Simulation summary

1. ZrAs [R3m]: PBEsol (remark: doubtful) resistivity from phonons at 300 K (in the basal plane) 35.69 μΩ cm, resistivity from phonons at 300 K (along c) 70.80 μΩ cm, electron-phonon coupling constant λ 0.126, electrons' mean free path at 300 K 11.81 nm [experimental value: ZrAs (P63/mmc): resistivity 393 μΩ cm (powder, 300 K, four-lead)]
2. Ta5Ru [P4/mmm]: PBEsol resistivity from phonons at 300 K (in the basal plane) 10.11 μΩ cm, resistivity from phonons at 300 K (along c) 25.85 μΩ cm, electron-phonon coupling constant λ 0.438, electrons' mean free path at 300 K 7.419 nm